DFT results

We ran LDA on wurtz-stannite Cu$_2$MgSiSe$_4$ (+2.4% uniaxial strain along [010]) and found that its V/N is 21.5 Å^3/atom. In the lab, unstrained Cu2MgSiSe4 (Pmn21) shows a volume of 21.98 Å³/atom (293 K, diffraction).
We ran vdW-DF3-opt2 on TlPF$_4$ in No. 5 and found that its V/N is 18.2 Å^3/atom.
We ran HSE on CsRb2KH4 in Cmmm and found that its formation energy from the elements is -0.18 eV atom⁻¹.
When zinc-blende CdS in No. 216 (+1.6% uniaxial strain along [111]) is calculated with r²SCAN, the average ε$_∞$ is 5.507 and the static refractive index n(0) averaged over directions is 2.347. As measured, unstrained CdS (hawleyite, F-43m) has a refractive index of 2.5 (at 589 nm). As measured, unstrained CdS (zincblende, F-43m) has an electronic permittivity of 5.27.